First-principles data

crystal; space group; system; theory; remark; result; experiment
K8SeS3; Pm-3m; -; DFT (PBEsol); -; "density 2.017 g/cm³; mean distance to the nearest neighbour 3.186 Å; lattice constant a 7.379 Å; mean distance from S to its 8 nearest neighbours 3.181 Å; mean distance from Se to its 8 nearest neighbours 3.239 Å"; -
ZrPtGe; F-43m; -1% biaxial strain in the (111) plane; DFT-LDA; -; calculated band gap 1.21 eV; -
ordered AlP₀.₅Sb₀.₅; P3m1; -; DFT (PBEsol); -; volume 24.6 Å³ per atom; -
A15 V3Si; Pm-3n; -; DFT (PBE); -; density of states within about 0.2 eV of the Fermi level 1.483 states/eV per atom; -
InAl2NAs2; I-4m2; +2% biaxial strain in the (001) plane; DFT (PBEsol); without LO-TO splitting; top optical phonon 414 cm⁻¹; -
Al₅Ta; P6₃22; -; DFT (PBEsol); -; "density 5.466 g/cm³; mean distance to the nearest neighbour 2.778 Å; lattice constant a 4.981 Å; lattice constant c 8.930 Å; mean distance from the Ta site to its 12 nearest neighbours 2.825 Å"; -
ceria (CeO2); Fm-3m; at 5 GPa; DFT (PBEsol); -; "lattice constant a 5.354 Å; density 7.449 g/cm³; mean distance to the nearest neighbour 2.318 Å; shortest distance from O to its first shell of neighbours 2.318 Å; longest distance from O to its first shell of neighbours 2.318 Å; change in volume -2.417 %"; "CeO2 (Fm-3m) at ambient pressure: density 7.13 g/cm³ (298 K); CeO2 (fluorite, Fm-3m) at ambient pressure: a = 5.41 Å (X-ray diffraction)"
B₂AsSb; P4̄m2; -0.75% equibiaxial strain in (001); PET-OMAD-S+D3(BJ) (machine-learned potential); -; "energy relative to the unstrained cell 1.224 meV/atom; mean in-plane stress, positive in tension -1.740 GPa"; -
vacancy-ordered double perovskite WCs₂Cl₆; -; -; r2SCAN meta-GGA; -; volume 30.3 Å³ per atom; volume 29.87 Å³/atom (293 K, diffraction)
ZB InP; -; under 3 GPa pressure; B3LYP; -; calculated smallest direct gap 2.013 eV; InP (sphalerite, F-43m) at ambient pressure: band gap 1.35 eV (at Γ)
α-CsCl; Pm-3m; at 4.5 GPa; DFT (PBEsol); -; "lattice constant a 3.862 Å; density 4.855 g/cm³; mean distance to the nearest neighbour 3.344 Å; shortest distance from Cl to its first shell of neighbours 3.344 Å; longest distance from Cl to its first shell of neighbours 3.344 Å; change in volume -14.66 %"; "CsCl (CsCl type, Pm-3m) at ambient pressure: a = 4.11 Å; CsCl (Pm-3m) at ambient pressure: density 3.97 g/cm³ (288 to 298 K)"
Ni3InN; Pm-3m; -; AM05; -; volume 11.2 Å³ per atom; -
BeTe; F4̄3m; uniaxially strained by -0.5% along [111]; HSE06 hybrid DFT; -; calculated band gap 2.57 eV; unstrained BeTe (F-43m): band gap 2.8 eV (indirect)
Al₃Nb; I4/mmm; lattice fixed to that of CuAl₃; PW91+SOC; doubtful; density of states within about 0.2 eV of the Fermi level 0.134 states/eV per atom; -
cubic BAs; F-43m; +1.2% biaxial strain in the (110) plane; GFN1-xTB (tight binding); -; "energy relative to the unstrained cell 4.390 meV/atom; mean in-plane stress, positive in tension 4.390 GPa"; -
BaB₂H₂; P3̄m1; -; DFT (PBEsol); -; energy of formation 0.01 eV per atom; -